Calculated properties

Sc6FeZn2 (I4/mmm) / DFT-PBEsol / formation energy per atom -0.2 eV/atom
Mg3Y5 (Im-3m, cubic) / DFT-PBE / volume 29 Å3/atom
TcTiO4 (Cmmm, orthorhombic) / r2SCAN+U / energy above the lowest-energy combination of other phases 11 meV per atom
Fe2BaO3 (Imm2, orthorhombic) / r2SCAN+U / net spin moment 0.0 μB per atom
InCs6As3 (P21/m, monoclinic) / r2SCAN+rVV10 / ρ 4.84 g/cc / E_coh 2.26 eV/atom
Cs2Cr7S8 (C2/m) / DFT-r2SCAN / calculated min. direct gap 0.90 eV
AuPtCa2 (Fm-3m, cubic), compare: structure / LDA against the same structure / ΔE (LDA) relative to the lower-lying structure reported for this attempt 21 meV per atom
Bi2Ag3Rb2Cs (R-3m, rhombohedral) / DFT-PBE / net spin moment 0.0 μB per atom
OsFePb2O6 (I4mm, tetragonal) / DFT-PBE / net spin moment 0.2 μB per atom
SnSm3C (Pm-3m, cubic) / the free ion's multiplets / μ_eff (free f ion, 300 K) 1.6 μB
C2N3Br3 (P21, monoclinic) / r2SCAN+D4 / net spin moment 0.0 μB per atom
Li3MnSb2 (I-42d), double counting: fixed, kelvin: 600 / PBEsol+DMFT at 600 K with a fixed double counting, paramagnetic / DMFT bandgap E_g in the PM phase 0.0 eV / largest long-lived local moment along one axis in paramagnetic DMFT 3.9 μB / largest instantaneous local magnetic moment along one axis from DMFT 4.04 μB
Fe2NaKO4 (C2221, orthorhombic) / DFT-PBE / formation energy per atom -1.5 eV/atom
Al2La (P6/mmm, hexagonal) / DFT-r2SCAN / ρ 4.15 g/cc / E_coh 4.22 eV/atom / D(E_F) 0.52 per eV per atom; vs experiment: Al2La (Fd-3m): density 4.74 g/cm³ (X-ray density)
T-CuLa2O4 (I4/mmm, tetragonal) / DFT-r2SCAN / largest local moment 0.50 μB / magnetisation μ_0M 0.00 T / energy of the lowest non-ferromagnetic order relative to the ferromagnetic state -93 meV per magnetic atom; vs experiment: CuLa2O4 (Cmce): ordered moment 0.6 μB (for Cu, neutron diffraction)
IrNiTa (Imm2, orthorhombic) / DFT-r2SCAN / volume 14 Å3/atom